Simulation summary

At the DFT (PBEsol) level, Pd3Ru [Pm-3m, cubic] shows a resistivity ρ at 300 K of 8 micro-ohm cm.
According to HISS, SnMg4S3Se2 [Imm2, orthorhombic] has a calculated direct band gap of 1.961 eV and a directionally averaged hole effective mass (harmonic mean) of 0.264 m₀.
According to r2SCAN+D3(BJ), α-ZnP2 [P43212] (+1.5% shear strain between [001] and [100]) has an average ε∞ of 9.014 and an isotropically averaged refractive index n(λ → ∞) of 3.002. Experiment gives unstrained ZnP2 (P41212) a refractive index of 3.115 (single crystal, at 632.8 nm, along c, 293 K).
At the DFT (PBEsol) level, Ir3Hf2Mg [P4/mmm, tetragonal] (with the lattice vectors of MgNb2Ir3) shows a ρλ along the c-axis of 8.686 10⁻¹⁶ Ω m².
According to vdW-DF-cx, SnInAgTa [Pmmm, orthorhombic] has a cell volume per atom of 19 Å^3/atom.
At the DFT (r2SCAN) level, Si2CGe [I-42d, tetragonal] ((001) plane strained biaxially by -0.75%) shows a cell volume per atom of 15 Å^3/atom.
At the DFT (PBEsol) level, ordered Mg0.5Zn0.5S0.25Te0.75 [Pmm2, orthorhombic] (uniaxially strained by +2% along [100]) shows a cell volume per atom of 28 Å^3/atom.
At the DFT (PBEsol) level, Au5Sr [P6/mmm, hexagonal] (remark: doubtful) shows a N(E) within ~0.2 eV of EF of 0.396 states/eV per atom.
According to hybrid DFT (HSE06), SnCaAu2S3Te [Cm, monoclinic] (remark: doubtful: it includes the strain energy of another functional's geometry) has a ΔHf of -0.6 eV per atom.
According to hybrid DFT (HSE06), IrTaTi2 [P4_2/mmc, tetragonal] has a calculated electronic band gap of 0.0 eV.
According to DFT (r2SCAN), CdRh5 [P4/mmm, tetragonal] has a unit cell dimension a of 2.738 Å, a c of 11.64 Å, a ρ of 11.93 g/cc, a ⟨dNN⟩ of 2.672 Å and an average bond length from Cd to its 12 closest atoms of 2.830 Å.
At the PET-OMat-S (machine-learned potential) level, ordered In0.4Al0.6As0.6P0.4 [Imm2, orthorhombic] shows a Debye temperature from elastic constants of 336.5 K.